Tm4Si2O7S3 (I41/amd): theory against experiment

Volume
- lab: 14.05 Å³/atom (diffraction)
- calculated, HSE: 13.92 Å³/atom
- calculated, r²SCAN: 13.89 Å³/atom

Density
- lab: 6.942 g/cm³ (calculated from X-ray cell)
- calculated, r²SCAN: 7.02 g/cm³
- calculated, HSE: 7.01 g/cm³